Calculated properties

Compound, Symmetry, System, Method, Remark, Result, measured
Zr₃TiSi₄, Pm, -, DFT (PBEsol), -, density of states within about 0.2 eV of the Fermi level 0.278 states/eV per atom; shear modulus (Hill average) 99.20 GPa; Young's modulus (Hill average) 244.4 GPa; Poisson's ratio (Hill average) 0.232; longitudinal speed of sound in a polycrystal 7.245 km/s; transverse speed of sound in a polycrystal 4.281 km/s, -
PdZnSb₂, P3̄m1, -, r2SCAN+SOC, -, formation energy -0.2 eV/atom, -
Ba3MgO4, Cmmm, -, r2SCAN+D3(BJ), -, lowest optical phonon at the zone centre (negative if imaginary) -200.6 cm⁻¹; mean electronic relative permittivity 3.920; long-wavelength refractive index (mean over directions) 1.980, -
iron monostannide, Cmmm, -, DFT (r2SCAN), -, density of states within about 0.4 eV of the Fermi level 0.513 states/eV per atom; spin polarisation near the Fermi level -14.05 %; largest spin moment on one atom 2.611 μB, "FeSn (B35, P6/mmm): ordered moment 1.5 μB (for Fe, 77 K)"
CuNiIn3, P3m1, -, PET-OMat-S (machine-learned potential), -, shear modulus (Hill average) 31.61 GPa; Young's modulus (Hill average) 83.18 GPa; elastic constant C11 107.2 GPa; elastic constant C12 60.87 GPa; elastic constant C13 46.65 GPa; elastic constant C33 158.8 GPa, -
BaPtWO₆, P312, -, DFT-LDA, -, elastic constant C13 73.65 GPa; elastic constant C33 106.9 GPa; elastic constant C44 37.55 GPa; Poisson's ratio (Hill average) 0.353; longitudinal speed of sound in a polycrystal 4.435 km/s; transverse speed of sound in a polycrystal 2.113 km/s, -
PCl3, P63, -, HLE17, -, calculated smallest direct gap 5.003 eV, -
Hf₃NbCN₃, P4/mmm, -, MACE-MPA-0 (machine-learned potential), -, formation energy -1.5 eV/atom, -
baddeleyite-type TaNO, -, under biaxial strain of -1% in the (001) plane, vdW-DF2, -, volume 11 Å³/atom, unstrained TaNO (P21/c): volume 10.66 Å³/atom (diffraction)
SrThBr₆, R3̄, -, DFT (PBEsol), doubtful, hole mass (harmonic mean over directions) 2.880 m_e, -
zinc metagermanate, Amm2, -, MACE-MPA-0+D3(BJ) (machine-learned potential), -, volume 15 Å³/atom, -
Na₂Ag₂Cl₃Br, P4/mmm, -, DFT (PBEsol), -, hole mass (harmonic mean over directions) 0.543 m_e; shear modulus (Hill average) 12.67 GPa; Young's modulus (Hill average) 34.26 GPa; highest zone-centre vibration of the computed cell 213.3 cm⁻¹; energy of mixing from Na4Cl3Br and Ag4Cl3Br in the Pm-3m structure 8.382 meV/atom; Poisson's ratio (Hill average) 0.352, -
YScSb₂, R3̄m, -, DFT (r2SCAN), -, bulk modulus 67 GPa, -
Rb₂YScS₄, P3̄m1, -, PET-MAD-S 1.6 (machine-learned potential), -, volume 26 Å³/atom, -
thallium tin trichloride, R3̄, -, DFT-LDA, -, volume 29 Å³/atom, -
Bi₂MoO₆, I4̄2m, -, B1WC, -, calculated band gap 3.9 eV, "Bi2MoO6 (orthorhombic Aurivillius, Pca21): band gap 2.54 eV (powder, UV-vis diffuse reflectance)"